Computed values

| Compound | Symmetry | Theory | Remark | Result | expt. |
|---|---|---|---|---|---|
| PdGeSeS2 | C2/m | HSE06 hybrid DFT | - | electronic dielectric constant 6.94; optical refractive index 2.63; double refraction 0.712; normal-incidence reflectance below the band gap 0.202; electronic part of the polarisability (αel) 17.8 Å³ per formula unit | - |
| Hf2N2S | P-3m1, #164 | HSE06 hybrid DFT | - | electronic dielectric constant 7.42; optical refractive index 2.72; double refraction 0.026; normal-incidence reflectance below the band gap 0.214; electronic part of the polarisability (αel) 11.6 Å³ per formula unit | - |
| Ca2HoTaO6 | P21/c | HSE06 hybrid DFT | - | electronic dielectric constant 3.85; optical refractive index 1.96; double refraction 0.021; normal-incidence reflectance below the band gap 0.106; electronic part of the polarisability (αel) 15.1 Å³ per formula unit | - |
| Al10Si2O19 | Pm | r2SCAN meta-GGA | - | electronic dielectric constant 2.64; ε_ion 3.72; optical refractive index 1.63; double refraction 0.034; normal-incidence reflectance below the band gap 0.057; electronic part of the polarisability (αel) 29.1 Å³ per formula unit | - |
| Ba3CrTi2O9 | C2/m | HSE06 hybrid DFT | - | electronic dielectric constant 5.85; optical refractive index 2.42; double refraction 0.114; normal-incidence reflectance below the band gap 0.172; electronic part of the polarisability (αel) 27.8 Å³ per formula unit | - |
| La3TaO7 | P-1, #2 | HSE06 hybrid DFT | - | electronic dielectric constant 4.13; optical refractive index 2.03; double refraction 0.031; normal-incidence reflectance below the band gap 0.116; electronic part of the polarisability (αel) 20.5 Å³ per formula unit | - |
| HoTaO4 | C2/c | HSE06 hybrid DFT | - | electronic dielectric constant 4.11; optical refractive index 2.03; double refraction 0.111; normal-incidence reflectance below the band gap 0.115; electronic part of the polarisability (αel) 8.81 Å³ per formula unit | - |
| TiP2S6 | Fdd2, #43 | HSE06 hybrid DFT | - | electronic dielectric constant 5.34; optical refractive index 2.31; double refraction 0.495; normal-incidence reflectance below the band gap 0.157; electronic part of the polarisability (αel) 31.6 Å³ per formula unit | - |
| SrBiCuS3 | P21/m, #11 | HSE06 hybrid DFT | - | electronic dielectric constant 7.10; optical refractive index 2.66; double refraction 0.405; normal-incidence reflectance below the band gap 0.206; electronic part of the polarisability (αel) 22.8 Å³ per formula unit | - |
| magnesium hexafluorostannate (MgSnF6) | R-3, #148 | HSE06 hybrid DFT | - | electronic dielectric constant 1.98; optical refractive index 1.41; double refraction 0.003; normal-incidence reflectance below the band gap 0.029; electronic part of the polarisability (αel) 6.28 Å³ per formula unit | - |
| Hg3Te2Br2 | I213, #199 | r²SCAN and r²SCAN+rVV10 | - | electronic dielectric constant 6.80; ε_ion 11.6; optical refractive index 2.61; double refraction 0.000; normal-incidence reflectance below the band gap 0.199; electronic part of the polarisability (αel) 34.5 Å³ per formula unit | - |
| NiCoV4O12 | P1, #1 | r²SCAN+U and HSE06 | - | electronic dielectric constant 4.09; ε_ion 4.60; optical refractive index 2.02; double refraction 0.082; normal-incidence reflectance below the band gap 0.115; electronic part of the polarisability (αel) 28.9 Å³ per formula unit | - |
| MnTiSnO6 | P42nm, #102 | r²SCAN+U and HSE06 | - | electronic dielectric constant 5.87; ε_ion 18.8; optical refractive index 2.42; double refraction 0.160; normal-incidence reflectance below the band gap 0.173; electronic part of the polarisability (αel) 14.1 Å³ per formula unit | - |
| Ba4SnS5 | I4, #79 | r²SCAN and r²SCAN+rVV10 | has imaginary modes | electronic dielectric constant 5.29; optical refractive index 2.30; double refraction 0.051; normal-incidence reflectance below the band gap 0.155; electronic part of the polarisability (αel) 44.0 Å³ per formula unit; maximum polar-mode LO frequency ωLO 285 cm-1 | - |
| CsInP2O7 | P21/c | HSE06 hybrid DFT | - | electronic dielectric constant 2.56; optical refractive index 1.60; double refraction 0.005; normal-incidence reflectance below the band gap 0.053; electronic part of the polarisability (αel) 13.8 Å³ per formula unit | - |
| tetragonal CsAuBr3 perovskite | I4/mmm, #139 | r²SCAN and r²SCAN+rVV10 | - | electronic dielectric constant 12.5; ε_ion 4.14; optical refractive index 3.54; double refraction 2.031; normal-incidence reflectance below the band gap 0.313; electronic part of the polarisability (αel) 31.4 Å³ per formula unit | - |
| SrRhTeO6 | P-31c, #163 | r²SCAN and HSE06 | - | electronic dielectric constant 4.10; ε_ion 5.87; optical refractive index 2.03; double refraction 0.414; normal-incidence reflectance below the band gap 0.115; electronic part of the polarisability (αel) 15.4 Å³ per formula unit | - |
| BaMoO3 | Cm | r²SCAN+U and HSE06 | has imaginary modes | electronic dielectric constant 8.10; optical refractive index 2.85; double refraction 0.794; normal-incidence reflectance below the band gap 0.230; electronic part of the polarisability (αel) 12.2 Å³ per formula unit; maximum polar-mode LO frequency ωLO 695 cm-1 | - |
| bismuth magnesium titanate (Bi2MgTiO6) | P1, #1 | HSE06 hybrid DFT | - | electronic dielectric constant 4.70; optical refractive index 2.17; double refraction 0.151; normal-incidence reflectance below the band gap 0.136; electronic part of the polarisability (αel) 18.0 Å³ per formula unit | - |
| chalcopyrite GaAlP2 | - | r2SCAN meta-GGA | - | electronic dielectric constant 8.29; ε_ion 2.13; optical refractive index 2.88; double refraction 0.000; normal-incidence reflectance below the band gap 0.235; electronic part of the polarisability (αel) 13.8 Å³ per formula unit | - |
| CaCrF5 | C2/c, #15 | r²SCAN+U and HSE06 | - | electronic dielectric constant 2.15; ε_ion 3.38; optical refractive index 1.47; double refraction 0.029; normal-incidence reflectance below the band gap 0.036; electronic part of the polarisability (αel) 6.55 Å³ per formula unit | - |
| SrLa4ON4 | I4/m | HSE06 hybrid DFT | - | electronic dielectric constant 7.00; optical refractive index 2.65; double refraction 0.108; normal-incidence reflectance below the band gap 0.204; electronic part of the polarisability (αel) 29.4 Å³ per formula unit | - |
| YWO4 | Cmmm, #65 | HSE06 hybrid DFT | - | electronic dielectric constant 4.47; optical refractive index 2.11; double refraction 0.283; normal-incidence reflectance below the band gap 0.128; electronic part of the polarisability (αel) 10.0 Å³ per formula unit | - |
| LiCaCrF6 | P-31c, #163 | r²SCAN+U and HSE06 | - | electronic dielectric constant 2.16; ε_ion 3.95; optical refractive index 1.47; double refraction 0.010; normal-incidence reflectance below the band gap 0.036; electronic part of the polarisability (αel) 7.29 Å³ per formula unit | - |
| BaSeF | C2/m | r²SCAN and r²SCAN+rVV10 | - | electronic dielectric constant 3.94; ε_ion 5.52; optical refractive index 1.99; double refraction 0.149; normal-incidence reflectance below the band gap 0.109; electronic part of the polarisability (αel) 8.55 Å³ per formula unit | - |
| CsLi2(OH)3 | P21/m | HSE06 hybrid DFT | - | electronic dielectric constant 2.48; optical refractive index 1.58; double refraction 0.008; normal-incidence reflectance below the band gap 0.050; electronic part of the polarisability (αel) 8.06 Å³ per formula unit | - |
| AgCNH2S2 | I-42d, #122 | HSE06 hybrid DFT | - | electronic dielectric constant 4.69; optical refractive index 2.17; double refraction 0.131; normal-incidence reflectance below the band gap 0.136; electronic part of the polarisability (αel) 12.9 Å³ per formula unit | - |
| cupric oxide (CuO) | P42/mmc, #131 | PBEsol+U | - | electronic dielectric constant 8.52; ε_ion 2.15; optical refractive index 2.92; double refraction 0.509; normal-incidence reflectance below the band gap 0.240; electronic part of the polarisability (αel) 3.71 Å³ per formula unit | CuO (C2/c): electronic permittivity 6.45 (polycrystal, ellipsometry), refractive index 2.63 (at 589 nm, 298 K); CuO (tenorite, C2/c): size of the birefringence 0.54 (single crystal) |
| norsethite barium magnesium carbonate | R-3c, #167 | HSE06 hybrid DFT | - | electronic dielectric constant 2.63; optical refractive index 1.62; double refraction 0.166; normal-incidence reflectance below the band gap 0.056; electronic part of the polarisability (αel) 10.3 Å³ per formula unit | refractive index 1.694 (at 589 nm, in the basal plane, 298 K, immersion) |
| FeAlO3 | Pna21, #33 | r²SCAN+U and HSE06 | - | electronic dielectric constant 4.26; ε_ion 10.1; optical refractive index 2.06; double refraction 0.064; normal-incidence reflectance below the band gap 0.121; electronic part of the polarisability (αel) 6.15 Å³ per formula unit | - |
| europium aluminum borate (EuAl3(BO3)4) | C2, #5 | r²SCAN and HSE06 | - | electronic dielectric constant 3.09; ε_ion 8.04; optical refractive index 1.76; double refraction 0.081; normal-incidence reflectance below the band gap 0.076; electronic part of the polarisability (αel) 17.9 Å³ per formula unit | - |
| Ga2TeS4 | I4/m | HSE06 hybrid DFT | - | electronic dielectric constant 7.02; optical refractive index 2.65; double refraction 0.431; normal-incidence reflectance below the band gap 0.204; electronic part of the polarisability (αel) 25.7 Å³ per formula unit | - |